Computed values

C4H5IN4O2 (space group P-1) by r2SCAN+rVV10 => gap slope with pressure -168 meV/GPa, computed gap slope with log volume 2.14 eV, computed least direct gap slope with log volume 1.85 eV, hydrostatic bulk modulus 12.8 GPa
Ba2SiTe2S2 (space group P2_1/m) by r2SCAN+rVV10 => gap slope with pressure -107 meV/GPa, computed gap slope with log volume 3.45 eV, hydrostatic bulk modulus 32.3 GPa
Cs2TiI6 (space group Fm-3m) by r2SCAN+rVV10 => gap slope with pressure -71.8 meV/GPa, computed gap slope with log volume 1.02 eV, computed least direct gap slope with log volume 0.91 eV, hydrostatic bulk modulus 14.1 GPa
NbVF6 (space group P-1) by r2SCAN+U => gap slope with pressure 38.5 meV/GPa, computed gap slope with log volume -0.38 eV, computed least direct gap slope with log volume 1.36 eV, log moment slope with log volume 0.00, hydrostatic bulk modulus 10.0 GPa
ZnRe2O8 (space group P-3m1) by r2SCAN+rVV10 => gap slope with pressure -77.8 meV/GPa, computed gap slope with log volume 1.51 eV, computed least direct gap slope with log volume 0.91 eV, hydrostatic bulk modulus 19.4 GPa
Ag2ZnBr4 (space group I-42m) by r2SCAN+rVV10 => gap slope with pressure -120 meV/GPa, computed gap slope with log volume 1.77 eV, computed least direct gap slope with log volume 1.77 eV, hydrostatic bulk modulus 14.8 GPa
C6H12N4OS (space group P-1) by r2SCAN+rVV10 => gap slope with pressure -82.0 meV/GPa, computed gap slope with log volume 1.16 eV, computed least direct gap slope with log volume 0.98 eV, hydrostatic bulk modulus 14.2 GPa
cubic perovskite KMnF3 (space group Pm-3m) by r2SCAN+U => gap slope with pressure -14.9 meV/GPa, computed gap slope with log volume 1.03 eV, computed least direct gap slope with log volume 0.69 eV, log moment slope with log volume 0.08, hydrostatic bulk modulus 69.2 GPa [measured: bulk modulus = 64 GPa (cubic perovskite, 298 K, Murnaghan equation of state fit, X-ray diffraction under pressure)]
Na2BeSiO4 (space group P2_1/c) by r²SCAN => gap slope with pressure 75.9 meV/GPa, computed gap slope with log volume -7.03 eV, computed least direct gap slope with log volume -7.22 eV, hydrostatic bulk modulus 92.5 GPa
Ti3O5F (space group P-1) by r2SCAN+U => gap slope with pressure -18.8 meV/GPa, computed gap slope with log volume 3.21 eV, computed least direct gap slope with log volume 3.47 eV, log moment slope with log volume 0.04, hydrostatic bulk modulus 171 GPa
C10H11BrClNO3 (space group P2_1) by r2SCAN+rVV10 => gap slope with pressure -52.9 meV/GPa, computed gap slope with log volume 0.76 eV, computed least direct gap slope with log volume 0.78 eV, hydrostatic bulk modulus 14.4 GPa
C10H16Cl6 (space group C2/c) by r2SCAN+rVV10 => gap slope with pressure -191 meV/GPa, computed gap slope with log volume 2.50 eV, computed least direct gap slope with log volume 0.70 eV, hydrostatic bulk modulus 13.1 GPa
ZnMn2O4 (zinc manganite) (space group I4_1/amd) by r2SCAN+U => gap slope with pressure -13.2 meV/GPa, computed gap slope with log volume 2.04 eV, computed least direct gap slope with log volume 2.17 eV, log moment slope with log volume 0.21, hydrostatic bulk modulus 154 GPa [measured: bulk modulus = 197 GPa (powder, high-pressure X-ray diffraction)]
C14H14Cu2I2N4 (space group C2/c) by r2SCAN+rVV10 => gap slope with pressure -43.0 meV/GPa, computed gap slope with log volume 0.61 eV, computed least direct gap slope with log volume 0.56 eV, hydrostatic bulk modulus 14.3 GPa
Cs2FeCrS4 (space group Fddd) by r2SCAN+rVV10 => gap slope with pressure -24.5 meV/GPa, computed gap slope with log volume 0.48 eV, computed least direct gap slope with log volume 0.94 eV, log moment slope with log volume 0.32, hydrostatic bulk modulus 19.7 GPa
Cu2C5NH4SCl (space group Pc) by r²SCAN => gap slope with pressure 8.2 meV/GPa, computed gap slope with log volume -0.19 eV, computed least direct gap slope with log volume 0.55 eV, hydrostatic bulk modulus 22.6 GPa